With rev-vdW-DF2, we obtain for the reaction Rh(acac)(CO)2* + O* → Rh(CO)2* + CH3C(O)2CHC(CH3)O* on Rh(111) precovered with 5.1 O per nm² (1.57 nm² cell, acac: acetylacetonate) (remark: the barrier may be too low, as DFT didn't follow the whole path; DFT didn't follow the whole path) a stretched Rh-O bond length in the TS geometry (bond breaking) of 2.08 Å, a carbon-oxygen distance in the activated complex (bond being formed) of 1.71 Å, a TS imaginary mode frequency with a frozen slab (absolute value) of 326 1/cm, a Bader charge on the adsorbate in the transition state (net) of -0.78 e and a ZPVE correction to the forward barrier height of -0.06 eV.

With r2SCAN+rVV10, we obtain for bis(tert-butylimido)bis(dimethylamido)molybdenum adsorbed on a-TiO$_2$ with an OH site density of 4.1 sites/nm² (1.46 nm² supercell) (remark: not checked against measurements; one patch of a glass that a learned potential made) an adsorption energy for molecular (undissociated) adsorption, negative if favourable of -1.87 eV.

Calculations on the gas-phase ion-pair dissociation e⁻ + CHClBrI → CHBrI⁺ + Cl⁻ + e⁻ with PBE0-D3(BJ)//ωB97X-D3(BJ) (remark: not checked against measurements) yield a thermodynamic threshold (T = 0 K) of 7.53 eV.

Calculations on SiH* → H* + Si* on F-precovered Ir(211) (14.6 F/nm²) (surface cell area 1.09 nm²) with rev-vdW-DF2 (remark: this method missed its lab check on clean surfaces' barriers; the layer has a lower arrangement that the search missed; the layer rearranges into a higher form than its reference, and a lower one may exist; a reactant or product has no intact minimum) yield a transition-state energy relative to that on the clean surface, both referenced to the gas phase of 2.62 eV.

Calculations on a vacancy of O next to a vacancy of O in alpha-quartz SiO2 (P3221) (charge -1, spin 1/2, about C2 symmetry, nucleus: O with 2 Si at 1.61 to 1.67 Å, 3.61 Å from the atom with the most spin, mean of 2 alike) with r2SCAN on HSE06 geometries yield a ¹⁷O NQCC of -5.51 MHz and a N↑ − N↓ in the atom's Voronoi cell of 0.004 electrons.

With scalar-relativistic MP2, we obtain for a single gas-phase pair of neutral B and O atoms (lowest electronic state found, relative to the separated-atom limit) (remark: not checked against measurements) a V(r = 0.25 Å) of 628.3 eV, a V(r = 0.3 Å) of 421.8 eV, a V(r = 0.35 Å) of 298.6 eV, a V(r = 0.4 Å) of 221.2 eV, a V(r = 0.45 Å) of 169.1 eV and a V(r = 0.5 Å) of 127.2 eV.

Calculations on butanethiol adsorbed on Si(100)-(2×1), with one NH2 and one H on each dimer, and every NH2 on the same side of the row (1.18 nm² cell) with r2SCAN+rVV10 yield a change in the cell's dipole moment on adsorption (positive if its positive end points outward) of 0.07 e Å, a ZPVE contribution to the adsorption energy of 0.02 eV and a molar entropy of adsorption (harmonic) at 250 °C and 1 bar of -160 J/(mol K).

Calculations on Sr2SnO4 (P42/ncm) with HSE06 on r2SCAN+rVV10 geometries yield a calculated electronic band gap of 4.65 eV. In the lab, Sr2SnO4 (Cmce) shows an optical gap of 4.6 eV (roughly, at an unstated temperature, by optical absorption).

Calculations on adsorbed atomic S on bare NiSi(010), in the setting Pnma, whose b is the shortest axis (coverage 0.89 per nm²) with r2SCAN on r2SCAN+rVV10 geometries (remark: the thin slab distorts; the surface is metastable, as it has a lower form; a bond of the surface opens) yield a work function (WF) of the surface with the adsorbed species of 4.91 eV.

Calculations on a Hf atom (in C2H11AlHfN3; bonded to 3 N, and to 4 N of the surface) of the adsorbed product of the step Hf-N-H* + AlMe3 → Hf-N-AlMe2* + CH4 (earlier: HfCl4 binds at N-H and loses Cl as HCl, then NH3 replaces the grafted group's Cl with NH2, releasing HCl (three times)) on (0001)-oriented β-Si$_3$N$_4$ with surface concentrations of 6.0 × 10¹⁴ NH$_2$/cm² and 6.0 × 10¹⁴ NH/cm² (coverage 0.67 × 10¹⁴ cm⁻²) with PBEsol ΔSCF on r2SCAN+rVV10 geometries (remark: its lab check passed, but had no case like this; its calibration, in a metal, may not carry over; the product may have lower forms; less sure for a transition metal in a compound) yield a Hf 4f7/2 core-level binding energy (CLBE, from the surface's pre-adsorption vacuum level, aligned to one measured peak) of 18.78 eV.

With r2SCAN+rVV10, we obtain for gallium-doped zinc blende AlN, 8.33 at.% on the cation sublattice (fully relaxed Al$_{44}$Ga$_4$N$_{48}$ supercell, one special quasi-random structure) a cell parameter a of 4.375 Å.

With ωB97X-D3(BJ), we obtain for gaseous V(O)H⁻ (quartet, anion of: hydridooxovanadium) a r(V-O) of 1.621 Å, a r(V-H) of 1.810 Å and a H-V-O bond angle of 128 deg.